Calculated properties

ordered Hf₀.₅Zr₀.₅Ag₂ (space group Immm) by r2SCAN -> volume per atom 18 Å³/atom
Ruddlesden–Popper Sr3Ti2O7 (space group I4/mmm), +0.75% biaxial strain in the (100) plane by HSE06 -> calculated lowest direct bandgap 3.727 eV, energy relative to the unstrained structure 1.200 meV/atom, average in-plane stress (σxx + σyy)/2 (tensile > 0) 2.320 GPa
C6H5I2N (space group P212121) by r2SCAN+D3(BJ)-ATM -> volume per atom 15 Å³/atom [lab value: volume = 14.58 Å³/atom (200 K, diffraction)]
Cs₂MgSnSe₄ (space group I-42m) by PET-MAD-S 1.6 (machine-learned potential) (remark: without LO-TO splitting) -> ω_max(Γ) 287 1/cm
IrO2 (space group Pa-3), at 20 GPa by PBEsol -> volume per atom 9 Å³/atom [lab value: IrO2 (P42/mnm) at ambient pressure: volume = 10.68 Å³/atom (diffraction)]
In₃B₅N₅P₃ (space group P3m1) by rev-vdW-DF2 -> density of electronic states g(E) within roughly 0.4 eV on either side of the Fermi level 0.323 states/eV per atom
MgFeSn₂O₆ (space group R3) by MS0 -> magnetic moment 0.4 μ_B/atom
NaTaF6 (space group P42/mcm) by HSE06 -> volume per atom 14 Å³/atom
ordered Zn₀.₂₅Hg₀.₇₅Te (space group P-43m) by PBEsol -> Hill shear modulus 15.69 GPa, Hill Young's modulus EH 42.08 GPa, C11 56.46 GPa, C12 37.90 GPa, C44 22.30 GPa, ν (Hill average) 0.341
Mg₅CrNi₂O₈ (space group P4/mmm) by r2SCAN -> density of electronic states g(E) within roughly 0.4 eV on either side of the Fermi level 0.147 states/eV per atom, spin polarization near EF -53.79 %, Hill shear modulus 103.2 GPa, Hill Young's modulus EH 260.2 GPa, C11 272.6 GPa, C12 151.1 GPa
ScLiAlSn (space group Pmmm), at the lattice parameters of ScAgAlSn by HSE12s -> density of electronic states g(E) within roughly 0.2 eV on either side of the Fermi level 0.245 states/eV per atom, ⟨vF⟩ 7.863 10⁵ m/s, Hill shear modulus 49.07 GPa, Hill Young's modulus EH 114.9 GPa, ν (Hill average) 0.171, longitudinal acoustic velocity (polycrystalline average) 5.437 km/s
Ta₄ZrFe₅ (space group P4/mmm), pressurized to 6 GPa by PET-OMat-S (machine-learned potential) -> bulk modulus 216 GPa
arsenic selenide (space group C2/m), -1% [010] uniaxial strain by r2SCAN+D3(BJ) -> volume per atom 24 Å³/atom [lab value: unstrained As2Se3 (C2/m): volume = 23.13 Å³/atom (diffraction)]
CS2 (space group Pbcn) by HSE06+D3 -> longest C–neighbour distance in the first coordination sphere 1.542 Å
silicon carbide (space group P3m1), +2% [1-100] uniaxial strain by EV93 -> conduction-band effective mass 0.36 m_e [lab value: unstrained SiC (α, P63mc): electron mass = 0.6 m_e (averaged effective mass)]
Pb3Ge7 (space group I-4m2) by r2SCAN -> density of electronic states g(E) within roughly 0.2 eV on either side of the Fermi level 0.397 states/eV per atom
SrFe2ZrO6 (space group P4/mmm) by HSEsol -> calculated energy gap 0.0 eV
ordered CsCd₀.₅Zn₀.₅F₃ (space group P4/mmm), P4/mmm ordering, 33% unlike pairs by MACE-MPA-0 (machine-learned potential) -> total-energy difference E − E(ordered Fm-3m) 9.480 meV/atom
CaPd₂GeSi (space group P4/nmm) by PBEsol (remark: without LO-TO splitting) -> ω_max(Γ) 356 1/cm
Sc₄AlSeS₂ (space group P2/m) by PBEsol -> volume per atom 19 Å³/atom
MgCd₃Zn₂S₆ (space group P3m1), at the lattice parameters of MgCd₃Zn₂Se₆ by DSH -> calculated lowest direct bandgap 2.638 eV
Sc₄PbAsTe₂ (space group P2/m) by OFR2 -> density of electronic states g(E) within roughly 0.2 eV on either side of the Fermi level 0.377 states/eV per atom
xenon (space group Fm-3m), pressurized to 8 GPa by LDA -> hole eff. mass (directional harmonic avg.) 0.644 m_e
rock-salt terbium monotelluride, (110) in-plane biaxial strain of +1% by HSE06 -> largest local spin magnetic moment μ_spin 5.991 Bohr magnetons
LaZnSi₂ (space group P2₁/m) by AM05 -> density of electronic states g(E) within roughly 0.2 eV on either side of the Fermi level 0.363 states/eV per atom
MgTaRu2 (space group Fm-3m) by N12 -> ΔEf -0.3 eV atom⁻¹
BeHg3S4 (space group P-43m), +2.4% biaxial strain in the (001) plane, other dimensions held by HSE06 -> calculated energy gap 1.2 eV
C₅H₆N₄S (space group P2₁) by r2SCAN+D3(BJ) -> calculated energy gap 1.4 eV
Sc4RhAu2Ga (space group R-3m) by MACE-MPA-0 (machine-learned potential) -> Hill shear modulus 34.62 GPa, Hill Young's modulus EH 91.56 GPa, C11 137.9 GPa, C12 65.29 GPa, C13 52.91 GPa, C33 155.0 GPa
Sc₂In₃YSb₆ (space group P3m1) by HSE06 (remark: doubtful: it includes the strain energy of another functional's geometry) -> ΔEf -0.5 eV atom⁻¹
In₂ScPd₃ (space group P4/mmm) by BEEF-vdW (remark: without LO-TO splitting) -> ω_max(Γ) 225 1/cm
NaTlAu2I4 (space group I222) by PET-OMAD-S (machine-learned potential) (remark: doubtful: it relaxed to a cell whose proportions differ from the given one's by over 8%) -> bulk modulus 13 GPa